orthorhombic ordered Sc$_{0.25}$Ga$_{0.5}$Al$_{0.25}$N [#65]; DFT-PBEsol; B$_0$ 229 GPa
MgO (magnesium oxide), under an applied pressure of 3 GPa; DFT-PBEsol (remark: without LO-TO splitting); maximum zone-center phonon frequency (no LO-TO splitting) 403 1/cm [measured: MgO (rocksalt, Fm-3m) at ambient pressure: highest zone-centre phonon 401 cm⁻¹ (powder, IR absorption)]
L12 trinickel silicide, ε_[111] = +1.6%, uniaxial; DFT-PBEsol; mean atomic volume 10.5 Å3/atom
elpasolite K$_2$NaInF$_6$; CHGNet 0.3.0 (machine-learned potential); polycrystalline longitudinal sound velocity 4.148 km s⁻¹; polycrystalline shear wave velocity 2.210 km s⁻¹; Debye temperature from elastic constants 288.1 K